[r²SCAN] Zr6Ir5Pd (P2/m): width of the energy range where the principal components of Re ε differ in sign = 0.00 eV, mean imaginary part of the interband dielectric function from 800 to 2500 nm = 41
[r²SCAN] Zn2HfF8 (C2/m): B/G ratio = 2.82, speed of sound (longitudinal) = 4.42 km s⁻¹, transverse elastic wave velocity v_t = 2.17 km s⁻¹, average sound velocity = 2.44 km s⁻¹, Debye temp. = 312 K, minimum lattice thermal conductivity κ_min = 0.90 W/m·K
[r²SCAN] MgZr2TiC (P4/mmm): intensity reflection coefficient at 450 nm = 45 %, intensity reflection coefficient at 550 nm = 50 %, intensity reflection coefficient at 633 nm = 48 %, intensity reflection coefficient at 650 nm = 48 %
[r²SCAN] Y4Pd2InGe4 (C2/m): imaginary part of the dielectric constant due to interband transitions at 0.5 eV = 39, imaginary part of the dielectric constant due to interband transitions at 0.75 eV = 21, imaginary part of the dielectric constant due to interband transitions at 1 eV = 16, imaginary part of the dielectric constant due to interband transitions at 1.25 eV = 23, imaginary part of the dielectric constant due to interband transitions at 1.5 eV = 24, imaginary part of the dielectric constant due to interband transitions at 2 eV = 22
[r2SCAN+U] AgNi(SO4)F (P-1): B/G ratio = 2.38, speed of sound (longitudinal) = 4.49 km s⁻¹, transverse elastic wave velocity v_t = 2.33 km s⁻¹, average sound velocity = 2.61 km s⁻¹, Debye temp. = 342 K, minimum lattice thermal conductivity κ_min = 0.99 W/m·K
[r²SCAN] AlZrSbO6 (P42nm): number of electrons in occupied 5p states per Sb atom = 1.1, band center ε_5p − E_VBM of occupied Sb states = -5.06 eV, number of electrons in occupied 2p states per O atom = 5.0, band center ε_2p − E_VBM of occupied O states = -2.76 eV
[r²SCAN] NbNi3 (Pmmn): mean atomic volume = 12.0 Å3/atom [expt.: volume 12.32 Å³/atom (diffraction)]
[r2SCAN+rVV10] C15H13NO2 (P-1): number of electrons in occupied 2p states per N atom = 1.8, band center ε_2p − E_VBM of occupied N states = -8.32 eV
[r²SCAN] ScCoPtGa (F-43m): nearest-neighbour Co–Ga distance = 2.69 angstrom, nearest-neighbour Sc–Co distance = 2.69 angstrom, nearest-neighbour Sc–Pt distance = 2.69 angstrom
[r2SCAN+U] Pu7AsCl12 (R-3): product of resistivity and electron mean free path along the least favourable axis = 578 ×10⁻¹⁶ Ω m², spin polarization of the current = 100 %
[r2SCAN+rVV10] Y5Sb3 (Pnma): nearest-neighbour Y–Sb distance = 2.99 angstrom
[r²SCAN] PdPt2Sn6 (P-3m1): C11 = 138 GPa, C12 = 79.9 GPa, C13 = 84.5 GPa, C33 = 135 GPa, C44 = 29.1 GPa, C14 = 2.3 GPa
[r²SCAN] CaTaIr2 (P4/mmm): mean net atomic charge of Ca from Bader analysis = 1.32 e, mean net atomic charge of Ta from Bader analysis = 1.70 e, mean net atomic charge of Ir from Bader analysis = -1.51 e
[r²SCAN] YRh4Ge6 (I-42m): C11 = 251 GPa, C12 = 82.9 GPa, C13 = 97.2 GPa, C33 = 269 GPa, C44 = 67.9 GPa, C66 = 34.0 GPa
[HSE06] CaTi2O4 (Cmcm): calculated bandgap = 2.08 eV
[r2SCAN+rVV10] NH4K5Zn4Sn5S17 (I-4m2): nearest-neighbour N–H distance = 1.03 angstrom, nearest-neighbour Zn–S distance = 2.32 angstrom, nearest-neighbour Sn–S distance = 2.38 angstrom, nearest-neighbour K–S distance = 3.13 angstrom